We ran r2SCAN on magnesium manganese nitride (Mg3Mn2N4) in P1 and found that its largest atom-resolved magnetic moment is 2.87 μB, its μ_0M_s is 0.00 T and its magnetic energy difference ΔE = E_other − EFM (lowest-energy other order) is -131 meV per magnetic atom. We ran r2SCAN on manganese phosphide (MnP2) in Pnnm and found that its largest atom-resolved magnetic moment is 1.68 μB, its μ_0M_s is 0.00 T, its absolute DOS spin polarization at EF is 0.00 % and its magnetic energy difference ΔE = E_other − EFM (lowest-energy other order) is -48 meV per magnetic atom. When MnNaOF2 in Cmcm is calculated with r2SCAN+U (remark: the magnetic order is undecided), the largest atom-resolved magnetic moment is 3.32 μB, the μ_0M_s is 0.78 T and the magnetic energy difference ΔE = E_other − EFM (lowest-energy other order) is 0.0 meV per magnetic atom. When nickel iron oxide (NiFe3O6) in P21 is calculated with r2SCAN+U, the largest atom-resolved magnetic moment is 3.87 μB, the μ_0M_s is 0.00 T and the magnetic energy difference ΔE = E_other − EFM (lowest-energy other order) is -157 meV per magnetic atom. When mercury titanium vanadium sulfide (Hg6TiV2S6) in R-3 is calculated with r2SCAN (remark: the magnetic order is undecided), the largest atom-resolved magnetic moment is 1.20 μB, the μ_0M_s is 0.00 T, the absolute DOS spin polarization at EF is 0.00 % and the magnetic energy difference ΔE = E_other − EFM (lowest-energy other order) is -0.6 meV per magnetic atom. When manganese niobium nitride (MnNb2N3) in P63/mmc is calculated with r2SCAN, the largest atom-resolved magnetic moment is 3.40 μB, the μ_0M_s is 0.00 T, the absolute DOS spin polarization at EF is 0.00 % and the magnetic energy difference ΔE = E_other − EFM (lowest-energy other order) is -74 meV per magnetic atom. When rubidium titanium cadmium arsenide (RbTiCdAs2) in Pbcm is calculated with r2SCAN (remark: the magnetic order is undecided), the largest atom-resolved magnetic moment is 0.80 μB, the μ_0M_s is 0.03 T, the absolute DOS spin polarization at EF is 12 % and the magnetic energy difference ΔE = E_other − EFM (lowest-energy other order) is 0.0 meV per magnetic atom. When Fe3Sn7 in Im-3m is calculated with r2SCAN, the largest atom-resolved magnetic moment is 2.57 μB, the μ_0M_s is 0.00 T, the absolute DOS spin polarization at EF is 0.00 % and the magnetic energy difference ΔE = E_other − EFM (lowest-energy other order) is -29.7 meV per magnetic atom. We ran r2SCAN on SrNb2 in P21/m and found that its largest atom-resolved magnetic moment is 0.08 μB, its μ_0M_s is 0.01 T, its absolute DOS spin polarization at EF is 6 % and its magnetic energy difference ΔE = E_other − EFM (lowest-energy other order) is 114 meV per magnetic atom. When copper iron ruthenium oxide (CuFeRu2O6) in Ibca is calculated with r2SCAN+U, the largest atom-resolved magnetic moment is 3.86 μB, the μ_0M_s is 0.11 T, the absolute DOS spin polarization at EF is 100 % and the magnetic energy difference ΔE = E_other − EFM (lowest-energy other order) is -84 meV per magnetic atom. We ran r2SCAN+U on scandium titanium oxide (ScTi3O6) in C2/c and found that its largest atom-resolved magnetic moment is 0.71 μB, its μ_0M_s is 0.00 T and its magnetic energy difference ΔE = E_other − EFM (lowest-energy other order) is -3 meV per magnetic atom. When Cr2Se2S in P21/m is calculated with r2SCAN+rVV10, the largest atom-resolved magnetic moment is 2.89 μB, the μ_0M_s is 0.00 T and the magnetic energy difference ΔE = E_other − EFM (lowest-energy other order) is -13 meV per magnetic atom. We ran r2SCAN+rVV10 on VOI in Pmmn and found that its largest atom-resolved magnetic moment is 1.50 μB, its μ_0M_s is 0.00 T and its magnetic energy difference ΔE = E_other − EFM (lowest-energy other order) is -14 meV per magnetic atom. We ran r2SCAN+rVV10 on vanadium palladium antimonide (V3PdSb3) in C2/m and found that its largest atom-resolved magnetic moment is 2.02 μB, its μ_0M_s is 0.09 T and its absolute DOS spin polarization at EF is 24 %. We ran r2SCAN on tin carbide (Sn5C) in P-3m1 (remark: the magnetic order is undecided) and found that its largest atom-resolved magnetic moment is 0.19 μB, its μ_0M_s is 0.00 T, its absolute DOS spin polarization at EF is 0.00 % and its magnetic energy difference ΔE = E_other − EFM (lowest-energy other order) is -1 meV per magnetic atom. We ran r2SCAN+U on NaFeGa4O8 in Pm and found that its largest atom-resolved magnetic moment is 3.97 μB, its μ_0M_s is 0.00 T and its magnetic energy difference ΔE = E_other − EFM (lowest-energy other order) is -148 meV per magnetic atom. We ran r2SCAN+U on calcium manganese fluoride (CaMn2F6) in Ccce and found that its largest atom-resolved magnetic moment is 4.23 μB, its μ_0M_s is 0.00 T and its magnetic energy difference ΔE = E_other − EFM (lowest-energy other order) is -5 meV per magnetic atom. When NiMnCrNbTi in P4mm is calculated with r2SCAN, the largest atom-resolved magnetic moment is 3.41 μB, the μ_0M_s is 0.06 T and the absolute DOS spin polarization at EF is 1 %. When the Mo-Cr-Al compound MoCrAl4 in Pmmm is calculated with r2SCAN, the largest atom-resolved magnetic moment is 3.05 μB, the μ_0M_s is 0.00 T and the absolute DOS spin polarization at EF is 0.00 %. We ran r2SCAN+rVV10 on gadolinium tin oxide (Gd2SnO4) in C2/c (remark: the magnetic order is undecided) and found that its largest atom-resolved magnetic moment is 6.84 μB, its μ_0M_s is 0.00 T and its magnetic energy difference ΔE = E_other − EFM (lowest-energy other order) is -4 meV per magnetic atom. We ran r2SCAN+rVV10 on the Zr-Nb-Fe compound Zr3NbFe8 in P-4m2 and found that its largest atom-resolved magnetic moment is 2.49 μB, its μ_0M_s is 0.99 T, its absolute DOS spin polarization at EF is 15 % and its magnetic energy difference ΔE = E_other − EFM (lowest-energy other order) is 114 meV per magnetic atom. We ran r2SCAN+rVV10 on RuTiTeO7 in P212121 and found that its largest atom-resolved magnetic moment is 0.88 μB and its μ_0M_s is 0.00 T. We ran r2SCAN on strontium magnesium indium nitride (Sr2MgIn2N4) in P21/c and found that its largest atom-resolved magnetic moment is 0.24 μB, its μ_0M_s is 0.00 T and its magnetic energy difference ΔE = E_other − EFM (lowest-energy other order) is -38 meV per magnetic atom. We ran r2SCAN+U on potassium barium iron oxide (KBaFe3O6) in P21 and found that its largest atom-resolved magnetic moment is 3.72 μB, its μ_0M_s is 0.00 T and its magnetic energy difference ΔE = E_other − EFM (lowest-energy other order) is -263 meV per magnetic atom. When tantalum vanadium germanide (TaVGe2) in P21/m is calculated with r2SCAN, the largest atom-resolved magnetic moment is 1.56 μB, the μ_0M_s is 0.00 T, the absolute DOS spin polarization at EF is 0.00 % and the magnetic energy difference ΔE = E_other − EFM (lowest-energy other order) is -15 meV per magnetic atom. When the Ho-Ti-Al compound HoTi2Al in Cmmm is calculated with r2SCAN (remark: 4f moments left out; the magnetic order is undecided), the largest atom-resolved magnetic moment is 0.59 μB, the μ_0M_s is 0.04 T and the absolute DOS spin polarization at EF is 0.00 %. When Mn2GaSi in P4mm is calculated with r2SCAN, the largest atom-resolved magnetic moment is 3.71 μB, the μ_0M_s is 0.00 T, the absolute DOS spin polarization at EF is 0.00 % and the magnetic energy difference ΔE = E_other − EFM (lowest-energy other order) is -15 meV per magnetic atom. We ran r2SCAN+U on Be4VO5 in P3m1 (remark: the magnetic order is undecided) and found that its largest atom-resolved magnetic moment is 1.81 μB and its μ_0M_s is 0.00 T. We ran r2SCAN+U on monoclinic wolframite-type WCuO4 and found that its largest atom-resolved magnetic moment is 0.74 μB, its μ_0M_s is 0.00 T and its magnetic energy difference ΔE = E_other − EFM (lowest-energy other order) is -9 meV per magnetic atom. In experiments on WCuO4 (triclinic cuproscheelite, P-1), the ordered moment is 0.67 μB (for Cu). We ran r2SCAN on Fe21Zn2Mg7O39N in Cm and found that its largest atom-resolved magnetic moment is 3.92 μB, its μ_0M_s is 1.01 T and its magnetic energy difference ΔE = E_other − EFM (lowest-energy other order) is -169 meV per magnetic atom. When FeNi2Ge3 in Pnma is calculated with r2SCAN, the largest atom-resolved magnetic moment is 1.90 μB and the magnetic energy difference ΔE = E_other − EFM (lowest-energy other order) is -28.5 meV per magnetic atom. When KFe2(HSeO3)(SeO3)3 in P2 is calculated with r2SCAN+U, the largest atom-resolved magnetic moment is 3.99 μB, the μ_0M_s is 0.00 T and the magnetic energy difference ΔE = E_other − EFM (lowest-energy other order) is -13 meV per magnetic atom.